According to r²SCAN, YZrRh (Pmmn) has a volume per atom of 22.4 Å³ per atom. According to r2SCAN+rVV10, SrYAuTe3 (Cmcm) has a volume per atom of 30.1 Å³ per atom. According to r2SCAN+U, RbIn2NpBr6 (R3) has a volume per atom of 41.0 Å³ per atom. At the r2SCAN+rVV10 level, Cs2NaAlSb2 (Ibam) shows a volume per atom of 36.4 Å³ per atom. According to r2SCAN+rVV10, Mn2TeS6 (C2/m) has a volume per atom of 20.7 Å³ per atom. At the r2SCAN+rVV10 level, C8H10ClN3O2 (P-1) shows a volume per atom of 9.5 Å³ per atom. In experiments on it, the volume is 9.83 Å³/atom (100 K, diffraction). According to r²SCAN, BaSrYCu4O8 (Amm2) has a volume per atom of 13.1 Å³ per atom. According to r2SCAN+U+rVV10, TlCuScBr6 (C2) has a volume per atom of 30.9 Å³ per atom.